| crystal | symmetry | lab value | theory | E$_{f}$ [eV per atom] |
|---|---|---|---|---|
| ordered InP$_{0.5}$Sb$_{0.5}$ | No. 156 | - | SevenNet-l3i5 (machine-learned potential) | -0.13 |
| Sr$_{2}$PbRuO$_{6}$ (strontium lead ruthenium oxide) | No. 123 | - | LDA | -1.95 |
| BaSi | Cmcm | formation enthalpy -100.2 kJ/mol, or -0.5193 eV/atom (powder, Knudsen effusion vapour pressures) | PET-OMat-S (machine-learned potential) | -0.43 |
| Mg2SeSO8 | Amm2 | - | PBEsol | -1.74 |
| titanium carbide | No. 156 | TiC (NaCl type, Fm-3m): formation enthalpy -185 kJ/mol, or -0.959 eV/atom (298 K) | PBE | 0.03 |
| PbSi11 | P3m1 | - | r2SCAN+SOC | 0.12 |
| C2 Nb1 Si1 | No. 156 | - | PET-OMat-S (machine-learned potential) | 0.06 |
| Bi1 Fe1 Mo1 P1 | No. 6 | - | PET-OMat-S (machine-learned potential) | 0.05 |